Simulation summary

hexagonal TiMoAlC in P6_3mc by optB88-vdW → N(E) within ~0.4 eV of E_F 0.442 states/eV per atom
Ti2Sn3Se10 in P-1, Ge substituting for Sn (site 2 of 2), 1 in 6 by HSEsol → N(E) within ~0.4 eV of E_F 0.275 states/eV per atom
orthorhombic MgHg4STe4 in Imm2, neutral vacancy on the sulfur sublattice (VS), 50-atom cell, from the pure elements by r²SCAN+D4 → E_f 1.84 eV
orthorhombic CaPdIn2(001) in Cmcm, 7.7 Å film by vdW-DF3-opt1 → theoretical energy band gap 0.00 eV
orthorhombic rubidium pentafluoroantimonate(III) in Cmcm, magnesium substitutional on antimony (MgSb), 1 in 4 by PET-OMat-S (machine-learned potential) → ΔE_sub -1.66 eV
tetragonal CaMgAgGaSe4 in I-4 by HSE06 → bulk modulus 45 GPa
rhombohedral RhCoPt2 in R-3m by GGA-PBEsol → lattice constant a 2.700 Å, c-axis lattice parameter 26.01 Å, ρ 16.75 g/cm3, mean nearest-neighbour (NN) spacing 2.620 Å, shortest interatomic distance 2.594 Å
monoclinic NiCo in P2/m by r²SCAN → N(E) within ~0.4 eV of E_F 0.972 states/eV per atom, spin polarization around the Fermi energy -72.52 %, highest spin magnetic moment among all atomic sites 1.963 μB [lab value: NiCo (alloy, Fm-3m): ordered moment 1.8 μB (for Co, neutron diffuse scattering)]